Formula & Space group & Case & Functional & Remark & Result & observed \\
\hline
rhombohedral Ga2Al3As4Sb(11-20) surface & R3m & 8.3 Å film & PET-OMat-S (machine-learned potential) & - & surface energy per unit area 0.56 J/m^2 & - \\
MoReS4 & C2/m & sheet, 1 layer & LDA & - & E_vac − EF 4.60 eV & - \\
ZrPtSe2Te2 & - & Bi(Te) (next to 2 Pt and 1 Zr) in a sheet, 8.33% Bi & GGA-PBE & - & distance between the outermost atomic planes 3.560 Å; avg. dopant–NN distance (3 neighbors) 2.888 Å; relative change in area per atom 0.272 % & - \\
rhombohedral Y3ScO6 & R3 & - & GGA-PBEsol & - & unit-cell parameter a 5.641 Å; unit-cell parameter c 14.66 Å & - \\
monoclinic Hf2N2O(001) surface & C2/c & 7.2 Å film & LAK & doubtful: it includes the strain energy of another functional's geometry & surface energy per unit area 1.64 J/m^2 & - \\
In5GaN3As3 & P31m & P substituting for As (next to 1 Ga and 3 In), 1 in 9 & GGA-PBE & - & density of electronic states g(E) within roughly 0.4 eV on either side of the Fermi level 0.206 states/eV per atom & - \\
nickel (Ni) & - & (001) facet, 5.3 Å film & WC & - & net spin moment 0.72 μB/atom & - \\
InGaN2 & Pmc21 & - & PET-OMat-S+D3(BJ) (machine-learned potential) & - & mean atomic volume 13.5 Å³/atom & - \\
orthorhombic Sn3ZnO4 & Pmm2 & isolated sheet, 1 layer & LDA & doubtful: it relaxed to a cell whose proportions differ from the given one's by over 8% & ionization potential (IP) 4.99 eV & - \\
tetragonal Hf2SiAs3 & P-4m2 & P(As) (8-fold site), 1 in 12 & GGA-PBEsol & - & substitution energy E_sub -0.43 eV & - \\
monoclinic In4SbAs3 & Cm & - & optB88-vdW & - & heat of formation -0.18 eV atom⁻¹ & - \\
cubic lanthanum oxide fluoride & F-43m & - & SevenNet-0+D3(BJ) (machine-learned potential) & - & mean atomic volume 15.6 Å³/atom & LaOF (R-3m): volume 15.96 Å³/atom (diffraction) \\
trigonal NaCuCl2(11-20) surface & P3m1 & 8.1 Å film & r²SCAN+D3(BJ) & - & CBM depth below vacuum 2.07 eV & - \\
rhombohedral Zn5SSe2Te2(11-20) surface & R3m & 4.1 Å film & GGA-PBE & - & CBM depth below vacuum 3.26 eV & - \\
Al2Cu & P-3m1 & neutral N interstitial, 27-atom cell & r²SCAN & - & greatest distance moved by any host atom 0.098 Å & - \\
rock-salt scandium(III) nitride(110) surface & - & 11.2 Å film & GGA-PBE & - & surface energy per unit area 2.71 J/m^2 & - \\